Within revPBE+D3, PdPb2 [I4/mcm, tetragonal] is found to have a volume of 22.8 Å³/atom. Experimentally, it has a volume of 22.95 Å³/atom (diffraction).

wolframite NiWO4 was studied in r²SCAN+D4 (remark: with HSE06's ε∞), where its highest phonon at Γ with LO-TO splitting equals 901 cm⁻¹.